We ran HSE on Ni5Al (space group P4/mmm) (remark: doubtful: the cell isn't fully relaxed) and found that its calculated band gap is 0.00 eV. We ran GGA-PBEsol on CdTiO3 (space group Pnma) (-1.6% uniaxial strain along [001]) and found that its hole conductivity effective mass (directional harmonic mean) is 4.814 m_e, its median of the energy distribution of optical transitions is 4.703 eV, its strain energy is 2.160 meV/atom and its longitudinal stress in uniaxial tension (+) or compression (−) is -3.777 GPa. In the lab, unstrained HgS (F-43m) shows a volume of 25.05 Å³/atom (diffraction). When zinc-blende HgS (+3.6% strain applied along the [110] axis) is calculated with GGA-PBEsol, the average volume per atom is 25.7 A^3/atom. When Ce$_{2}$O$_{2}$Cl$_{5}$ (space group No. 65) is calculated with HSE, the calculated band gap is 0.00 eV. We ran HSE on CoPtGeSi (space group No. 26) and found that its formation energy from the elements is -0.47 eV/atom. When K$_{2}$AcBiSe$_{4}$ (space group No. 10) is calculated with r²SCAN, the formation energy from the elements is -1.50 eV/atom. We ran GGA-PBEsol on Ga$_{3}$BP$_{4}$ (space group No. 121) (atomic ordering with I-42m symmetry) and found that its hole conductivity effective mass (directional harmonic mean) is 0.251 m_e and its configurational energy (P-4m2 ordering taken as zero) is -56.86 meV/atom. We ran PBEsol+DMFT on TiTa7 (space group P4/mmm) and found that its maximum dynamically screened moment of a d shell in the paramagnetic state is 0.295 μB, its maximum equal-time d-shell moment is 1.631 μB and its quasiparticle mass renormalisation is 1.053. We ran r2SCAN+SOC on Sc$_{2}$Ti$_{2}$CdSb (space group No. 107) and found that its D(E) averaged from about 0.2 eV below to about 0.2 eV above E$_{F}$ is 0.841 states/eV per atom, its highest spin magnetic moment among all atomic sites is 1.066 μB and its maximum absolute m$_{orb}$ over all atomic sites is 0.013 μB. We ran MS2 on MgZrIrCo (space group P-43m) (remark: doubtful: it includes the strain energy of another functional's geometry) and found that its formation energy from the elements is -0.49 eV/atom. We ran HSE on TlGeP (space group No. 156) and found that its calculated band gap is 0.00 eV. We ran DFT-LDA on Fr$_{2}$AsOF$_{5}$ (space group No. 107) (-2.4% strain applied along the [110] axis) and found that its hole conductivity effective mass (directional harmonic mean) is 1.969 m_e.